Simulation summary

r²SCAN gives AlTh in Cmcm, orthorhombic (uniaxial strain ∥ [100]: +2.4%) a lattice constant a of 4.596 Å, a lattice constant b of 11.40 Å, a c-axis length of 4.148 Å, a mass density of 7.920 g/cm3, a mean NN distance of 2.919 Å and a shortest center-to-vertex distance in the Th coordination polyhedron of 3.198 Å. When AlTh (Cmcm) is measured, a = 4.42 Å (on the paper's own axes). When unstrained AlTh (Cmcm) is measured, the density is 8.111 g/cm³ (X-ray density).

PBEsol gives NiO in Fm-3m, cubic (under biaxial strain of +2% in the (001) plane, other dimensions fixed) (remark: not the ground state) a density of electronic states g(E) within roughly 0.2 eV on either side of the Fermi level of 0.832 states/eV per atom, a mean Fermi velocity ⟨v<sub>F</sub>⟩ of 3.389 10⁵ m/s, a DOS spin polarization near E<sub>F</sub> of -16.07 %, a maximum local spin moment of 1.127 μB, a strain-induced change in total energy of 8.182 meV/atom and a mean in-plane stress σ<sub>∥</sub> (positive = tensile) of 7.179 GPa. In experiments on unstrained NiO (rocksalt (cubic), antiferromagnetic, Fm-3m), the ordered moment is 1.77 μB (for Ni).

PBE gives SnSrCSe in R3m, rhombohedral (at a pressure of 2 GPa) a mean Fermi velocity ⟨v<sub>F</sub>⟩ of 2.080 10⁵ m/s.

PBEsol predicts that MgCaS<sub>2</sub> in R-3m, rhombohedral (same cell size and shape as SrMgS<sub>2</sub>) has a mean NN distance of 2.756 Å and an average nearest-neighbor distance at the 6-coordinate Ca site of 2.866 Å.

PBEsol predicts that a 2D slab of TiTaS<sub>2</sub>Se<sub>2</sub> has a mean NN distance of 2.474 Å, a thickness t measured between outermost atomic centres of 3.416 Å, a lattice constant a of 3.354 Å, a lattice constant b of 5.793 Å and an average nearest-neighbor distance at the 6-coordinate Ti site of 2.501 Å.

r²SCAN predicts that NiNbHf<sub>2</sub>Si<sub>4</sub> in Pm, monoclinic has a mass density of 8.199 g/cm3, a mean NN distance of 2.448 Å, a lattice constant a of 4.985 Å, a lattice constant b of 3.727 Å, a c-axis length of 6.854 Å and a β (conventional cell) of 98.99 °.

PET-MAD-S 1.6 (machine-learned potential) predicts that NiPtHf<sub>2</sub>Ge<sub>2</sub> in P-4m2, tetragonal (under biaxial strain of +2% in the (001) plane, other dimensions fixed) (remark: without LO-TO splitting) has an ω<sub>max</sub>(Γ) of 225 cm^-1.

PBE+D3(BJ) predicts that SnGeSSe<sub>3</sub> in P3m1, trigonal (uniaxial strain ∥ [1-100]: -1%) has a strain-induced change in total energy of 0.798 meV/atom and a uniaxial stress σ (positive in tension) of -0.959 GPa.

r²SCAN gives YMg<sub>4</sub>Ca in P-6m2, hexagonal (+0.8% (0001) biaxial strain) (remark: doubtful: it includes the strain energy of another functional's geometry) a strain-induced change in total energy of -0.615 meV/atom.

PBE predicts that SnSi<sub>5</sub>C<sub>6</sub> in P3m1, trigonal has an electron effective mass m* of 0.45 m₀.

PET-OMAD-S (machine-learned potential) predicts that Zn<sub>2</sub>HgCd<sub>3</sub>Se<sub>6</sub> in Cm, monoclinic has a shear modulus (VRH average) of 17.16 GPa, a Young's modulus (Voigt–Reuss–Hill average) of 46.53 GPa, a Poisson's ratio (Hill) of 0.356, a polycrystalline longitudinal sound velocity of 3.564 km s⁻¹, a polycrystalline transverse sound velocity of 1.687 km s⁻¹ and a Debye temperature Θ<sub>D</sub> from the average sound velocity of 190.2 K.

SCAN gives Al2SbBi in Pm (Pm order with 56% unlike pairs) (remark: doubtful: it includes the strain energy of another functional's geometry) a formation energy of -0.09 eV per atom.

PBEsol predicts that Co<sub>4</sub>GeSi<sub>3</sub> in P2<sub>1</sub>, monoclinic (at a pressure of 7.5 GPa) has a density of electronic states g(E) within roughly 0.4 eV on either side of the Fermi level of 0.363 states/eV per atom.

TPSS gives a sheet of GeSb2Se2Te2 (+0.75% biaxial strain in its plane) a theoretical lowest direct band-gap energy E<sub>dir</sub> of 0.605 eV.

PET-MAD-S 1.6 (machine-learned potential) gives GaScN<sub>2</sub> in P4/mmm, tetragonal (remark: without LO-TO splitting) an ω<sub>max</sub>(Γ) of 575 cm^-1.

r²SCAN+D3(BJ) gives trigonal W2SSeTe2 in P3m1 (-1.5% biaxial strain parallel to (0001)) (remark: without LO-TO splitting) an ω<sub>max</sub>(Γ) of 403 cm^-1.